DFT results

When iron niobium selenide (FeNbSe4) in P-6m2 is calculated with DFT-LDA, the net magnetic moment μ is 0.24 μ_B/atom.
When cobalt zinc oxide (CoZnO2) in P3m1 (P3m1 order with 50% unlike pairs) is calculated with SCAN, the net magnetic moment μ is 0.75 μ_B/atom.
When manganese cadmium telluride (MnCdTe2) in R3m (spins alternating (10-11) planes) is calculated with DFT (PBE), the net magnetic moment μ is 0.00 μ_B/atom.
When spinel CdCr2S4 in Fd-3m (+0.5% biaxial strain in the (001) plane) is calculated with HSE06 hybrid DFT, the net magnetic moment μ is 0.86 μ_B/atom. As measured, unstrained CdCr2S4 (Fd-3m) has a saturation moment per atom of 0.8571 μB.
When VPtTe4 in P2/m (-2.4% uniaxial strain along [100]) is calculated with DFT-LDA, the net magnetic moment μ is 0.25 μ_B/atom.
When the Pt-Ni-Cu compound Pt2NiCu3 in P-3m1 (+1% biaxial strain in the (0001) plane) is calculated with DFT (PBE), the net magnetic moment μ is 0.15 μ_B/atom.
We ran AM05 on Co6Zn2BN in P4/mmm and found that its net magnetic moment μ is 0.25 μ_B/atom.
When MoReTe4 in P-6m2 is calculated with r2SCAN meta-GGA, the net magnetic moment μ is 0.16 μ_B/atom.